Computed values

| formula | space group | case | theory | remark | average volume per atom [A^3/atom] | measured |
|---|---|---|---|---|---|---|
| ordered Rb₀.₅K₀.₅LiSe | #99 | - | PBEsol+D3(BJ) | - | 23 | - |
| ordered Sc₀.₄Ga₀.₆N | #44 | - | PET-OMat-S (machine-learned potential) | - | 13 | - |
| W₂IrRh | #65 | - | PET-OMAD-S (machine-learned potential) | - | 15 | - |
| BaSrZn | #216 | - | rev-vdW-DF2 | - | 42 | - |
| ordered Hf₀.₅Ti₀.₅Al | #123 | - | r2SCAN | - | 17 | - |
| Rb₂KIrBr₆ | #225 | - | rev-vdW-DF2 | - | 34 | - |
| ordered Mg₀.₄Cd₀.₆S₀.₄Te₀.₆ | #44 | - | MACE-MPA-0 (machine-learned potential) | - | 31 | - |
| Pb2Sn2S3Se | Pm | - | PBEsol | - | 25 | - |
| In₂AlN₃ | #164 | - | SG4 | - | 11 | - |
| SrRuIrSe₆ | #149 | - | PET-OMat-S (machine-learned potential) | - | 24 | - |
| AgCu | #129 | - | PBEsol | - | 14 | - |
| Cu₂CdSnSeS₃ | #8 | - | HSE06 | - | 22 | - |
| LuNi2B2C | I4/mmm | +1% uniaxial strain along [001] | LDA | - | 10 | - |
| HfRhPdSn | #216 | - | PBEsol | - | 17 | - |
| ordered Al₀.₅In₀.₅Te | #123 | - | OFR2 | - | 27 | - |
| MnCr₂Se₄ | #2 | - | r2SCAN | doubtful | 20 | - |
| InSiTe₂S | #5 | - | rVV10 | - | 29 | - |
| Zn₂GaNO₂ | #36 | - | r²SCAN-L | - | 12 | - |
| Ba2CoAuN | P4/mmm | at 1.5 GPa | HSE06 | - | 23 | - |
| boron tribromide (BBr₃) | #176 | pressurized to 1 GPa | vdW-DF-cx | - | 26 | BBr3 (P63/m) at ambient pressure: volume 30.65 Å³/atom (diffraction) |
| iron(III) niobate (FeNbO₄) | #65 | - | MACE-MPA-0 (machine-learned potential) | not the ground state | 12 | FeNbO4 (P2/c): volume 10.82 Å³/atom (diffraction) |
| ordered CdSnAs₀.₅P₁.₅ | #5 | - | PET-MAD-S 1.6 (machine-learned potential) | - | 26 | - |
| Ti₆Al₂O | #225 | - | MS2 | - | 15 | - |
| La₂Co₂NiPtAs₄ | #21 | - | r2SCAN | doubtful | 18 | - |
| MoPdGeSi | #31 | - | r2SCAN | - | 15 | - |
| ordered Sn₀.₃₇₅Si₀.₆₂₅ | #160 | pressurized to 8 GPa | MS1 | - | 23 | - |
| ZnSnBi₂ | #122 | - | PBEsol | - | 34 | - |
| silver hexafluoroantimonate (AgSbF₆) | #148 | - | PBEsol | - | 18 | AgSbF6 (Ia-3): volume 14.70 Å³/atom (diffraction) |
| HfZrMoRh | #99 | - | HSE06 | - | 18 | - |
| W₄TaN₅ | #187 | - | r²SCAN-L | - | 10 | - |
| ordered Mg₀.₅Hg₀.₅SnAs₀.₅P₁.₅ | #1 | - | MACE-MPA-0 (machine-learned potential) | - | 26 | - |
| ordered Zn₀.₅Cd₀.₅S₀.₂₅Se₀.₂₅Te₀.₅ | #42 | - | r2SCAN | - | 28 | - |